DFT results

Within r2SCAN+rVV10, Cu4Ni [I4/m, No. 87] ((001)-plane biaxial strain: +2.4%) is found to have a volume of 11.2 Å³ per atom.

La2O2Se [I4/mmm, No. 139] ((001)-plane biaxial strain: -0.5%) was studied in r2SCAN, where its volume equals 20.5 Å³ per atom. Measurements on unstrained La2O2Se (P-3m1) find a volume of 20.44 Å³/atom (diffraction).

Within PBEsol, AlTa [P213, No. 198] is found to have a volume of 16.9 Å³ per atom.

Ag2HfZn [Fm-3m, No. 225] was studied in PBEsol, where its volume equals 16.9 Å³ per atom.

Within HISS, CGe13 [I-4m2, No. 119] ((001)-plane biaxial strain: +2%) is found to have a volume of 21.2 Å³ per atom.

BiCsSr [P4/nmm, No. 129] was studied in optB88-vdW, where its volume equals 51.2 Å³ per atom.

Within r2SCAN+SOC, AsGaIn3N2Sb [Cm, No. 8] is found to have a volume of 21.0 Å³ per atom.

TaZnGaAl [I-4m2] was studied in PBEsol, where its volume equals 15.2 Å³ per atom.

CdPt2SrZn [I-4m2, No. 119] was studied in r2SCAN+SOC, where its volume equals 21.2 Å³ per atom.

F6LiNaTi [P312, No. 149] was studied in PBEsol, where its volume equals 11.6 Å³ per atom.

CdMgSSe [Pmm2, No. 25] was studied in rVV10, where its volume equals 21.2 Å³ per atom.

Within HSEsol, CdMgP4Si2 [I-4, No. 82] is found to have a volume of 20.6 Å³ per atom.

Br6Li2PbSn [Pm, No. 6] was studied in r2SCAN, where its volume equals 32.4 Å³ per atom.

Zr2CdC [P63/mmc] was studied in SevenNet-0 (machine-learned potential), where its volume equals 18.5 Å³ per atom.

F5K2LiRb2 [C2/m, No. 12] was studied in r2SCAN+SOC, where its volume equals 18.2 Å³ per atom.

Within r2SCAN+rVV10, SnVS3Se [P3m1] is found to have a volume of 21.2 Å³ per atom.

Ta4Nb4CoRu [Cmmm] was studied in HSE06, where its volume equals 16.8 Å³ per atom.

AuLu2O2 [I4/mmm, No. 139] was studied in MACE-MPA-0 (machine-learned potential) (remark: doubtful: it relaxed to a cell whose proportions differ from the given one's by over 8%), where its volume equals 17.5 Å³ per atom.

Ru5W [P-62m, No. 189] was studied in PBEsol, where its volume equals 13.7 Å³ per atom.

A15 V3Ga [Pm-3n] was studied in rSCAN, where its volume equals 13.4 Å³ per atom.

Within r2SCAN, AlGaInPTe3 [Cm, No. 8] is found to have a volume of 29.7 Å³ per atom.

Within LDA, AlCuNiPd [I-4m2, No. 119] is found to have a volume of 12.0 Å³ per atom.

Within r2SCAN, GaHfRhRu [F-43m, No. 216] ((001)-plane biaxial strain: +3%) is found to have a volume of 15.7 Å³ per atom.

Within LDA, PbSSeSn [Pmm2, No. 25] is found to have a volume of 25.1 Å³ per atom.